## tetragonal Ba25Cs2O28Ti2 (space group P4mm), compare: mixture
RPBE results
RPBE equilibrium volume: 27.01 Å^3/atom
formation energy computed using the RPBE functional: -2.323 eV atom⁻¹

## trigonal MnN2Zn (space group P3m1), compare: mixture
RPBE results
RPBE equilibrium volume: 10.35 Å^3/atom
formation energy computed using the RPBE functional: 0.092 eV atom⁻¹
maximum local magnetic moment (RPBE): 2.54 μB

## orthorhombic Al4IrRa (space group Pmma), compare: mixture
RPBE results
RPBE equilibrium volume: 23.26 Å^3/atom
formation energy computed using the RPBE functional: -0.458 eV atom⁻¹

## orthorhombic Ge2Mo3Si4 (space group Fmmm), compare: mixture
RPBE results
RPBE equilibrium volume: 14.37 Å^3/atom
formation energy computed using the RPBE functional: -0.317 eV atom⁻¹

## triclinic BeBi7CuPd15 (space group P1), compare: mixture
RPBE results
RPBE equilibrium volume: 18.93 Å^3/atom
formation energy computed using the RPBE functional: -0.231 eV atom⁻¹

## orthorhombic Co11Fe7 (space group Cmmm), compare: mixture
RPBE results
RPBE equilibrium volume: 11.73 Å^3/atom
formation energy computed using the RPBE functional: -0.032 eV atom⁻¹
maximum local magnetic moment (RPBE): 2.84 μB

## rhombohedral La7N14SrZr6 (space group R-3), compare: mixture
RPBE results
RPBE equilibrium volume: 15.48 Å^3/atom
formation energy computed using the RPBE functional: -1.263 eV atom⁻¹

## rhombohedral N19Ta20 (space group R-3m), compare: mixture
RPBE results
RPBE equilibrium volume: 11.27 Å^3/atom
formation energy computed using the RPBE functional: -0.923 eV atom⁻¹

## monoclinic ordered CoGe0.5Si0.5 (space group P21), compare: mixture
RPBE results
RPBE equilibrium volume: 11.90 Å^3/atom
formation energy computed using the RPBE functional: -0.321 eV atom⁻¹

## Zr21Si6C6N22 (space group P-3m1), compare: mixture
RPBE results
RPBE equilibrium volume: 11.97 Å^3/atom
formation energy computed using the RPBE functional: -1.214 eV atom⁻¹

## rock-salt ScS (space group Fm-3m), compare: structure
RPBE results
RPBE equilibrium volume: 18.27 Å^3/atom
formation energy computed using the RPBE functional: -1.759 eV atom⁻¹
experimental value: volume 17.23 Å³/atom (diffraction), formation enthalpy -413 kJ/mol (powder, 298 K, mass-loss Knudsen effusion)

## triclinic Nb4O13W (space group P1), compare: mixture
RPBE results
RPBE equilibrium volume: 12.98 Å^3/atom
formation energy computed using the RPBE functional: -2.343 eV atom⁻¹